According to DFT-PBE, C15 YAl2 has a volume of 20.4 Å³ per atom. At the DFT-r2SCAN level, Eu2 Nb2 O10 Zr1 [No. 15] shows a theoretical band gap of 0.66 eV. According to DFT-r2SCAN, C6 Cs2 Li1 Mn1 N6 [No. 225] has a largest atomic moment of 1.63 μB, a magnetisation of 0.00 T and a lead of parallel spins over the best other order of -2 meV per magnetic atom. At the r2SCAN+U level, Ba2 Fe6 O11 [No. 146] shows a density of 4.68 g/cm³ and an energy above competing phases of 66 meV/atom. According to r2SCAN+rVV10, Bi1 Br6 K1 Rb2 [No. 87] has a density of 3.89 g/cm³, an energy above competing phases of 36 meV/atom and a cohesive energy of 2.93 eV/atom. According to PBE0, Li3ScF6 [P-3c1] has a theoretical band gap of 10.15 eV. At the DFT-r2SCAN level, Fe1 O2 Tl1 [No. 1] shows a theoretical least direct gap of 1.97 eV. According to DD-r2SCANH with spin-orbit coupling, Be1 O2 Sr1 [No. 122] has an excess of the least direct gap over the band gap by DD-r2SCANH of 0.16 eV. At the r2SCAN+rVV10 level, Cs1 I6 Rb1 Zr1 [No. 216] shows a net magnetic moment of 0.00 μB per atom. At the DFT-PBE level, K1 N1 O3 [No. 113] shows a formation energy of -0.98 eV per atom. As measured, K1 N1 O3 (Pnma) has a formation enthalpy of -492.5 kJ/mol, or -1.021 eV/atom (298 K). According to DFT-r2SCAN, K1 Se3 Ta1 [No. 4] has a theoretical band gap of 0.00 eV. According to PBEsol+DMFT on the frontier bands at 600 K, paramagnetic, VSCl [P-3m1] (kelvin: 600) has a paramagnet's gap by DMFT on the frontier bands of 0.7 eV, a paramagnet's lasting local moment along one axis by DMFT on the frontier bands of 2 μB and an instantaneous local moment along one axis by DMFT on the frontier bands of 1.99 μB. According to HSEsol, Cs2AgIBr2 [Pnma] has a formation energy of -1.42 eV per atom. At the DFT-r2SCAN level, KNa2VO4 [I-42m] shows a density of 2.78 g/cm³ and a cohesive energy of 4.74 eV/atom. At the DFT-PBE level, Be2 Co3 Hf1 [No. 191] shows a bulk modulus of 182 GPa. At the DFT-r2SCAN level, a neutral vacant oxygen site in Cs1 Hf1 O5 Ta1 [No. 12] shows an energy of a vacancy of the most electronegative element of 6.57 eV and a change of the net moment by a vacancy of 0.00 μB. According to DFT-HSE06, I1 N1 Zr1 [No. 11] has a theoretical least direct gap of 2.69 eV. At the DFT-PBEsol level, Pa3Os2RhP3 [P3m1] shows a net magnetic moment of 0.00 μB per atom. According to DFT-HSE06, Be3 O4 Zn1 [No. 31] has a formation energy of -2.48 eV per atom. At the r2SCAN+rVV10 level, La2ICl2 [C2/m] (gap: HSE06, wavelength: 589, thickness: 500) shows a theoretical Kane energy of the transition across the least direct gap of 0.05 eV. At the DFT-r2SCAN level, Co1 Lu1 Ru1 Sn1 [No. 216] (nonmagnetic calculation) shows a density of 11.53 g/cm³, a cohesive energy of 4.97 eV/atom and a states at Fermi level of 0.13 per eV per atom. According to DFT-r2SCAN, Bi1 Ti2 [No. 139] (nonmagnetic calculation) has a density of 8.27 g/cm³, a cohesive energy of 4.08 eV/atom and a states at Fermi level of 1.04 per eV per atom. At the r2SCAN+U level, Li1 Mn1 O7 P2 [No. 5] shows a volume of 10.6 Å³ per atom. Experiment gives Li1 Mn1 O7 P2 (P21) a volume of 11.58 Å³/atom (diffraction). At the DFT-r2SCAN level, Os1 Pt1 W1 [No. 62] shows a formation energy of -0.06 eV per atom. According to r2SCAN+rVV10, BeHF [Cmcm] has a formation energy of -1.73 eV per atom. At the r2SCAN+rVV10 level, La2 Pb1 Pt2 [No. 127] shows a shear modulus of 35 GPa and a Young's modulus of 94 GPa. According to r2SCAN+rVV10, Ba3CeTe7 [Imm2] has a density of 5.77 g/cm³, an energy above competing phases of 60 meV/atom and a cohesive energy of 4.12 eV/atom. At the r2SCANh level, Y4AsP3 [R-3m] shows a net magnetic moment of 0.00 μB per atom. At the DFT-r2SCAN level, Rb2Cu3S3 [P4/nmm] (no spin) shows a volume of 21.2 Å³ per atom. At the DFT-r2SCAN level, VCr2B2 [Pmma] shows a formation energy of -0.45 eV per atom. According to DFT-HSE06, Na2Sc2As2O [I4/mmm] has a theoretical band gap of 0.09 eV. According to DFT-HSE06, Ac1 Lu1 O6 W1 [No. 163] has a theoretical band gap of 4.70 eV.